formula	space group	system	functional	remark	result	lab value
orthorhombic TlNbF₈	Amm2	-	r²SCAN	-	onset energy of strong light absorption (abs. coeff. 10/μm) 4.580 eV; reflectivity R(λ = 589 nm) 7.798 %; index of refraction at 589 nm 1.775; k at 589 nm 0.000; index of refraction at 193 nm 1.948	-
cubic PbZrO₃	-	-	r²SCANh+SOC	-	onset energy of strong light absorption (abs. coeff. 10/μm) 3.839 eV; reflectivity R(λ = 589 nm) 19.23 %; index of refraction at 589 nm 2.562; k at 589 nm 0.000; index of refraction at 193 nm 2.596; k at 193 nm 1.634	PbZrO3 (Pbam): refractive index = 2.2 (at 589 nm, greatest principal value)
tetragonal BeZnSi₂As₄	I-42m	-	GGA-PBEsol	-	onset energy of strong light absorption (abs. coeff. 10/μm) 1.911 eV; reflectivity R(λ = 589 nm) 36.72 %; index of refraction at 589 nm 3.971; k at 589 nm 0.625; index of refraction at 193 nm 1.300; k at 193 nm 2.685	-
orthorhombic Ga₂AlB₂N₅	Imm2	+3.6% shear strain between [010] and [001]	r²SCAN	-	onset energy of strong light absorption (abs. coeff. 10/μm) 4.913 eV; reflectivity R(λ = 589 nm) 15.08 %; index of refraction at 589 nm 2.269; k at 589 nm 0.000; index of refraction at 193 nm 2.791; k at 193 nm 0.490	-
SrNb2O6	P-31m	-	MN12-L	-	onset energy of strong light absorption (abs. coeff. 10/μm) 4.793 eV; reflectivity R(λ = 589 nm) 12.81 %; index of refraction at 589 nm 2.115; k at 589 nm 0.000; index of refraction at 193 nm 1.977; k at 193 nm 1.250	-
K2NiF4-type Ba₂ZrO₄	-	+1% uniaxial strain along [001]	HSEsol	-	onset energy of strong light absorption (abs. coeff. 10/μm) 5.549 eV; reflectivity R(λ = 589 nm) 11.26 %; index of refraction at 589 nm 2.010; k at 589 nm 0.000; index of refraction at 193 nm 2.749; k at 193 nm 0.744	-
tetragonal K₂CuAuI₆	I4/mmm	-	HSE	-	onset energy of strong light absorption (abs. coeff. 10/μm) 1.154 eV; index of refraction at 589 nm 1.512; k at 589 nm 1.696; index of refraction at 193 nm 2.284; k at 193 nm 0.959	-
Hg2ZnSeTe2	P3m1	-	TASK	-	onset energy of strong light absorption (abs. coeff. 10/μm) 1.906 eV; reflectivity R(λ = 589 nm) 29.95 %; index of refraction at 589 nm 3.264; k at 589 nm 0.676; index of refraction at 193 nm 1.861; k at 193 nm 1.579	-
rhombohedral H₄GeNI₃	R3	-	r²SCAN+rVV10	doubtful: it relaxed to a cell whose proportions differ from the given one's by over 8%	onset energy of strong light absorption (abs. coeff. 10/μm) 1.820 eV; reflectivity R(λ = 589 nm) 34.01 %; index of refraction at 589 nm 3.490; k at 589 nm 0.998; index of refraction at 193 nm 2.174; k at 193 nm 0.912	-
stannite Cu₂ZnGeS₄	-	+2% uniaxial strain along [001]	GGA-PBEsol	-	onset energy of strong light absorption (abs. coeff. 10/μm) 1.446 eV; reflectivity R(λ = 589 nm) 27.06 %; index of refraction at 589 nm 2.970; k at 589 nm 0.726; index of refraction at 193 nm 2.416; k at 193 nm 2.020	unstrained Cu2ZnGeS4 (I-4): refractive index = 2.65 (at 886 nm, variable-angle spectroscopic ellipsometry)
rhombohedral TlRbSn₂O₃	R-3m	on the lattice of CsRbSn2O3	HSE	-	onset energy of strong light absorption (abs. coeff. 10/μm) 2.264 eV; reflectivity R(λ = 589 nm) 23.66 %; index of refraction at 589 nm 2.893; k at 589 nm 0.031; index of refraction at 193 nm 1.632; k at 193 nm 0.970	-
orthorhombic AgGaO₂	Pna2₁	+0.5% biaxial strain in the (100) plane	HSE	-	onset energy of strong light absorption (abs. coeff. 10/μm) 3.611 eV; reflectivity R(λ = 589 nm) 15.72 %; index of refraction at 589 nm 2.292; k at 589 nm 0.203; index of refraction at 193 nm 1.999; k at 193 nm 0.561	-
orthorhombic Pb₃GeS₂Se₂	Cmmm	-	HSE12	-	onset energy of strong light absorption (abs. coeff. 10/μm) 1.740 eV; reflectivity R(λ = 589 nm) 48.38 %; index of refraction at 589 nm 5.293; k at 589 nm 1.187; index of refraction at 193 nm 0.767; k at 193 nm 1.841	-
tetragonal BiOBr	P4/nmm	-	HSE06+D3	-	onset energy of strong light absorption (abs. coeff. 10/μm) 4.409 eV; reflectivity R(λ = 589 nm) 17.10 %; index of refraction at 589 nm 2.410; k at 589 nm 0.000; index of refraction at 193 nm 2.478; k at 193 nm 2.183	BiOBr (layered BiOBr, P4/nmm): refractive index = 2.2 (nanostructure, at 1550 nm, in the basal plane, spectral ellipsometry)
orthorhombic Hg₃PbS₂Se₂	Cmm2	-	B1WC	-	onset energy of strong light absorption (abs. coeff. 10/μm) 2.146 eV; reflectivity R(λ = 589 nm) 30.47 %; index of refraction at 589 nm 3.402; k at 589 nm 0.437; index of refraction at 193 nm 1.679; k at 193 nm 1.789	-
monoclinic Pb₂YNbO₆	C2/m	-	HSE	-	onset energy of strong light absorption (abs. coeff. 10/μm) 4.370 eV; reflectivity R(λ = 589 nm) 16.45 %; index of refraction at 589 nm 2.364; k at 589 nm 0.000; index of refraction at 193 nm 2.432; k at 193 nm 1.569	-